First-principles data

At the PBE level, Mn$_{3}$PtNi$_{8}$ (space group P4/mmm) (under biaxial strain of +1.2% in the (001) plane) shows an a of 3.673 Å, a cell parameter along the c axis of 10.62 Å, a mass per unit volume of 9.608 g cm⁻³, an average nearest-neighbor distance of 2.531 Å, a shortest center-to-vertex distance in the Ni coordination polyhedron of 2.517 Å and a maximum first-shell Ni–neighbour separation r$_{max}$ of 2.619 Å. According to SevenNet-0 (machine-learned potential), BaCaCd$_{2}$O$_{4}$ (space group P4/mmm) (remark: without LO-TO splitting) has a highest Γ-point phonon frequency of 514 cm-1. At the PBEsol level, In2GaAlO6 (space group Cm) (remark: doubtful) shows a hole effective mass (harmonic mean over directions) of 0.777 m_0. In experiments on unstrained LiNbO3 (R-3), the highest zone-centre phonon is 738 cm⁻¹ (powder, Raman scattering). At the SevenNet-0 (machine-learned potential) level, ferroelectric lithium niobate (space group R3c) ([11-20] axis strained uniaxially by +0.8%) (remark: without LO-TO splitting) shows a highest Γ-point phonon frequency of 837 cm-1. At the PET-OMAD-S (machine-learned potential) level, Sn$_{2}$GeSe$_{3}$ (space group P-3m1) (under biaxial strain of +1.5% in the (10-10) plane) shows a cell volume per atom of 24.9 Å^3/atom. According to PBEsol, PbCdSnTe3 (space group Cm) (+4.5% uniaxial strain along [100]) has an a of 20.15 Å, a cell length b of 4.401 Å, a cell parameter along the c axis of 8.770 Å, a mass per unit volume of 7.248 g cm⁻³, an average nearest-neighbor distance of 3.022 Å and a shortest center-to-vertex distance in the Sn coordination polyhedron of 3.055 Å. According to PBEsol, TiTaRu$_{2}$ (space group P4/mmm) (at 8 gigapascals) has a near-Fermi-level density of states (DOS, window half-width ≈ 0.2 eV) of 0.727 states/eV per atom and an average v$_{F}$ of 3.297 10⁵ m/s. At the PBEsol level, CsLi2CuO2 (space group I4/mmm) shows a CBM effective mass of 0.50 m_0. At the optB88-vdW level, AgCrO$_{2}$ (silver chromite) (space group C2/m) (under biaxial strain of -1% in the (100) plane) shows a max. atomic spin moment m$_{s}$ of 2.555 μB. At the PBE+D3(BJ) level, InGaSe2 (space group P-3m1) shows a hole effective mass (harmonic mean over directions) of 0.139 m_0, a VRH shear modulus G of 16.00 GPa, a VRH-averaged elastic modulus E of 40.35 GPa, a second-order elastic constant C$_{11}$ of 73.87 GPa and a second-order elastic constant C$_{12}$ of 22.40 GPa. Experiment gives ZrI4 (phase not stated) a formation enthalpy of -481.6 kJ/mol (298 K). At the SevenNet-0+D3(BJ) (machine-learned potential) level, ZrI$_{4}$ (zirconium tetraiodide) (space group P2/c) shows a formation energy per atom of -1.28 eV atom⁻¹. At the PBE level, TaNbC$_{2}$ (space group P-6m2) (under biaxial strain of -2.4% in the (0001) plane, other dimensions fixed) shows a near-Fermi-level density of states (DOS, window half-width ≈ 0.2 eV) of 0.765 states/eV per atom, an average v$_{F}$ of 3.572 10⁵ m/s, a strain energy per atom of 29.02 meV per atom and an avg. in-plane stress (+ = tension) of -17.46 GPa.